Calculated properties

At the DFT (r2SCAN) level, Sr2CuZnO4 (space group #123) shows a volume per atom of 13 Å3/atom.
At the r²SCAN+U level, Mn2FeO6 (space group #3) shows a volume per atom of 9 Å3/atom.
At the DFT (PBE) level, AlOF (space group Pmn21) shows a volume per atom of 11 Å3/atom.
At the DFT (r2SCAN) level, NiS (space group #84) shows a volume per atom of 14 Å3/atom. Measurements on NiS (R3m) find a volume of 13.96 Å³/atom (diffraction).
According to r²SCAN+rVV10, TlCo3TeO8 (space group #166) has a volume per atom of 15 Å3/atom.
At the DFT (r2SCAN) level, Ca6MgHg2 (space group #140) shows a volume per atom of 34 Å3/atom.
At the DFT (PBE) level, Ho3NiPt2Sn3 (space group #189) shows a volume per atom of 21 Å3/atom.
According to DFT (r2SCAN), Li2LaGa2 (space group I4/mmm) has a volume per atom of 20 Å3/atom.
According to DFT (r2SCAN), Sr2Sb2Te (space group #139) has a volume per atom of 34 Å3/atom.
At the DFT (r2SCAN) level, Sr2PdGe2O7 (space group C2/c) shows a volume per atom of 14 Å3/atom.
According to DFT (PBE), Mn2PtBe3 (space group #194) has a volume per atom of 11 Å3/atom.
According to r²SCANh, AuCN (space group #183) has a volume per atom of 18 Å3/atom.